Simulation summary

| formula | symmetry | method | remark | volume per atom [A^3/atom] | experiment |
|---|---|---|---|---|---|
| Ni₂VGa | Fm3̄m | r2SCAN+D3 | - | 11.6 | volume 12.23 Å³/atom (diffraction) |
| tetragonal BaC2 | I4/mmm | HSEsol | - | 22.3 | - |
| Li₂EuGeS₄ | I4̄2m | HSEsol | - | 20.1 | - |
| KTP-type rubidium titanyl arsenate | - | r2SCAN+rVV10 | - | 14.7 | volume 14.89 Å³/atom (295 K, diffraction) |
| Ba6Ge25 | P4132 | B3LYP | - | 27.6 | - |
| antifluorite sodium selenide | Fm3̄m | SCAN | - | 25.5 | volume 26.31 Å³/atom (diffraction) |
| cubic CoSe2 | Pa-3 | HSE06+D3 | D3 may have made this false | 17.3 | volume 16.76 Å³/atom (diffraction) |
| Ni2MnIn | Fm-3m | BEEF-vdW | - | 14.3 | volume 14.01 Å³/atom (diffraction) |